Computed values

When ordered RhAl1.5In1.5 [Pmc21, #26] (under an applied pressure of 2 GPa) is calculated with DFT-PBEsol, the density of states within about 0.4 eV of the Fermi level is 0.360 states/eV per atom.
When VRh [P4/mmm, #123] (under an applied pressure of 12 GPa) is calculated with AM05, the volume is 12.6 Å³/atom. Measurements on VRh (P4/mmm) at ambient pressure find a volume of 13.58 Å³/atom (diffraction).
We ran HSEsol on FeCo2Ni2 [R3m, #160] ((0001) biaxial strain, ε = -0.75%) and found that its calculated band gap is 0.00 eV.
We ran DFT-r2SCAN on Sc6Ga2N [Fm-3m, #225] and found that its bulk modulus is 85 GPa.